DFT results

HSE06 predicts that Ca2HgGe (Fm-3m) (remark: doubtful: the gap is so narrow that the bands may be crossed or inverted) has a theoretical smallest direct gap of 0.049 eV.
HSE06 predicts that Ca6SnS8 (Fm-3m) has a theoretical smallest direct gap of 2.168 eV.
Experimentally, MgSiN2 (Pna21) has a smallest direct gap of 6.35 eV (film, optical transmittance). r²SCAN50 gives MgSiN2 (I-42d) (at the lattice parameters of CdSiN2) a theoretical smallest direct gap of 7.731 eV.
PBEsol+D3(BJ) predicts that InGaAlP3 (Pmm2) (at the lattice parameters of InGaAlAs3) has a theoretical smallest direct gap of 0.804 eV.
HSE06 predicts that In3Al2AsSb4 (R3m) ((0001) biaxial strain, ε∥ = -1.5%, ε⊥ = 0) has a theoretical smallest direct gap of 0.407 eV.
HSE06 gives Sr2LaNbO6 (C2/m) (at the lattice parameters of Ba2LaNbO6) a theoretical smallest direct gap of 4.673 eV.
HSE06 predicts that 2H-YCuO2 (P63/mmc) (+2.4% shear strain between [11-20] and [1-100]) has a theoretical smallest direct gap of 4.085 eV.
HSE06 gives Mg6ZnS2Se5 (R3m) a theoretical smallest direct gap of 3.077 eV and a hole mass (harmonic mean over directions) of 0.547 m_e.
GW (G0W0 from r²SCAN) gives AlB4N5 (I-4m2) (+2% [110] uniaxial strain) a theoretical smallest direct gap of 5.225 eV.
optPBE-vdW gives Zn5S3SeTe (R3m) a theoretical smallest direct gap of 0.275 eV.
HSE06 gives In2AlGaNAs3 (Cm) a theoretical smallest direct gap of 0.626 eV.
HSE06 predicts that Ga2Sc2AlN5 (R3m) (under an applied pressure of 9 GPa) has a theoretical smallest direct gap of 2.545 eV.
Experiment gives unstrained CuPS3 (P42/mnm) a band gap of 2.2 eV (298 K, UV-vis diffuse reflectance). DD-r²SCANH predicts that CuPS3 (P4_2/mnm) (+2.4% [001] uniaxial strain) has a theoretical smallest direct gap of 2.511 eV.
HSE06 predicts that Cs2Na2Mg4As3P (I4mm) (under an applied pressure of 2 GPa) has a theoretical smallest direct gap of 1.710 eV.
HSE06 predicts that LiIrSe2 (R-3m) (-1.5% biaxial strain parallel to (11-20)) has a theoretical smallest direct gap of 1.801 eV.
r²SCAN0 gives ordered BeS0.5Se0.5 (P-4m2) (-1.6% [110] uniaxial strain) a theoretical smallest direct gap of 4.578 eV.